First-principles data

formula & symmetry & system & measured & functional & remark & result \\
\hline
tetragonal LaSc4Ag5 & #123 & - & - & Meep, on r2SCAN & - & wire-grid extinction ratio at 365 nm 17.8 dB; wire-grid transmittance at 365 nm 62 % \\
orthorhombic Pr3Pd2Ge3 & #63 & - & - & DFT (r2SCAN) & - & density 7.61 g/cm³; energy above competing phases 7 meV/atom; states at Fermi level 0.32 per eV per atom \\
orthorhombic CaLu2O4 & #63 & - & - & DFT (r2SCAN) & - & lattice thermal conductivity in its best direction at 300 K by the Boltzmann equation in r2SCAN 10.05 W/(m K) \\
ScSeS & C2/m & - & - & r2SCAN+rVV10 & - & volume 21.2 Å³/atom \\
ZrAuGa & P-6m2 & - & - & DFT (r2SCAN) & - & volume 18.5 Å³/atom \\
O3-sodium chromite & - & - & - & Meep, on r2SCAN+U with the gap of HSE06 & - & wire-grid extinction ratio at 248 nm 0.6 dB; wire-grid transmittance at 248 nm 98 % \\
tetragonal Ba5OS4 & #79 & - & - & hybrid DFT (HSE06) & - & net magnetic moment 0.00 μB/atom \\
Al2S3 & R-3c & - & density 2.36 g/cm³ (γ); Al2S3 (P61): cohesive energy 4.59 eV per atom (heats of formation) & DFT (r2SCAN) & - & density 2.89 g/cm³; cohesive energy 4.42 eV/atom \\
In3Ga5O12 & Ia-3d & - & - & DFT (r2SCAN) & - & electrons' distance to the next band at their edge 2.65 eV; holes' least distance to the next band, among the states near their edge 0.00 eV; hole mass in the lightest direction 8.01 mₑ; hole mass in the heaviest direction 8.01 mₑ; distance from the holes' edge to the other spin's 0.00 eV; holes' distance to the next band at their edge 0.02 eV \\
hexagonal Nb3Se4 & #176 & - & - & DFT (r2SCAN) & - & shear modulus 45 GPa; Young's modulus 113 GPa \\
monoclinic BiTeSe3 (1 1 3) surface & #11 & - & - & r2SCAN+rVV10 & - & surface energy 0.15 J/m2 \\
hexagonal ZrNi3Ga2 (10-12) surface & #194 & - & - & DFT (r2SCAN) & - & work function 4.07 eV \\
tetragonal ErNiRh2B & #123 & - & - & r2SCAN, at 300 K with vibrations & - & volume at 300 K with vibrations by r2SCAN 13.76 Å³ per atom \\
orthorhombic Ti4ZnO2 & #63 & - & - & DFT (r2SCAN) & the magnetic order is undecided & net magnetic moment 0.00 μB/atom \\
monoclinic ordered MgGeAs1.5P0.5 & #5 & - & - & r2SCANh & - & net magnetic moment 0.00 μB/atom \\
HoMn2 & P63/mmc & - & - & DFT (r2SCAN) & - & bulk modulus 57 GPa \\
monoclinic Ge3AsP2 & #12 & temperature: 300, mass of: P, mass: 74.9 & - & Boltzmann equation in r2SCAN+rVV10, with P's mass set to 74.9 & - & mean lattice thermal conductivity at 300 K by the Boltzmann equation in r2SCAN, with one element's mass changed 16.94 W/(m K); lattice thermal conductivity in its best direction at 300 K by the Boltzmann equation in r2SCAN, with one element's mass changed 34.99 W/(m K); lattice thermal conductivity in its worst direction at 300 K by the Boltzmann equation in r2SCAN, with one element's mass changed 2.09 W/(m K); ratio of the best direction's lattice thermal conductivity to the worst's at 300 K by the Boltzmann equation in r2SCAN, with one element's mass changed 16.72; mean lattice thermal conductivity with one isotope of each element at 300 K by the Boltzmann equation in r2SCAN, with one element's mass changed 17.95 W/(m K); mean width of the phonons, as a share of their frequency, at 300 K by the Boltzmann equation in r2SCAN, with one element's mass changed 0.43 % \\
Hf5CuPb3 & P63/mcm & (11-20) surface & - & DFT (r2SCAN) & - & work function 4.21 eV \\
tetragonal AgCuAl2S4 & #82 & temperature: 300 & - & DFT (r2SCAN) & - & lattice thermal conductivity in its best direction at 300 K by the Boltzmann equation in r2SCAN 2.09 W/(m K); mean lattice thermal conductivity with one isotope of each element at 300 K by the Boltzmann equation in r2SCAN 1.99 W/(m K); share of the heat-carrying phonons' scattering that is by four-phonon collisions at 300 K by the Boltzmann equation in r2SCAN 22.9 %; free path beyond which half of the heat is carried at 300 K by the Boltzmann equation in r2SCAN 57.4 nm; lattice thermal conductivity along a at 300 K by the Boltzmann equation in r2SCAN 2.09 W/(m K); lattice thermal conductivity along b at 300 K by the Boltzmann equation in r2SCAN 2.09 W/(m K) \\
baddeleyite-type niobium oxynitride & - & - & - & Boltzmann equation in r2SCAN & - & share of the lattice thermal conductivity that is tunnelling between modes at 300 K by the Boltzmann equation in r2SCAN 1.98 %; ratio of the best direction's lattice thermal conductivity to the worst's at 300 K by the Boltzmann equation in r2SCAN 1.09; lattice thermal conductivity in r2SCAN at 300 K in the worst direction 18.9 W/(m K); mean width of the phonons, as a share of their frequency, at 300 K by the Boltzmann equation in r2SCAN 1.02 %; mean lattice thermal conductivity at 300 K by the Boltzmann equation in r2SCAN 19.72 W/(m K) \\
RbAlF4 & Pmmn & temperature: 300, mass of: Rb, mass: 204.4 & - & Boltzmann equation in r2SCAN, with Rb's mass set to 204.4 & - & mean lattice thermal conductivity at 300 K by the Boltzmann equation in r2SCAN, with one element's mass changed 2.77 W/(m K); lattice thermal conductivity in its best direction at 300 K by the Boltzmann equation in r2SCAN, with one element's mass changed 3.78 W/(m K); lattice thermal conductivity in its worst direction at 300 K by the Boltzmann equation in r2SCAN, with one element's mass changed 0.84 W/(m K); ratio of the best direction's lattice thermal conductivity to the worst's at 300 K by the Boltzmann equation in r2SCAN, with one element's mass changed 4.51; mean lattice thermal conductivity with one isotope of each element at 300 K by the Boltzmann equation in r2SCAN, with one element's mass changed 2.77 W/(m K); mean width of the phonons, as a share of their frequency, at 300 K by the Boltzmann equation in r2SCAN, with one element's mass changed 4.28 % \\
PbSb2O6-type SrSb2O6 & P-31m & - & volume 14.35 Å³/atom (294 K, diffraction) & DFT (r2SCAN) & - & volume 14.5 Å³/atom \\
orthorhombic Pt4Cu3Ga & #47 & - & - & DFT (r2SCAN) & - & computed band gap 0.00 eV \\
RuP3 & P-1 & - & - & DFT (r2SCAN) & - & mean electron effective mass 0.76 m_e \\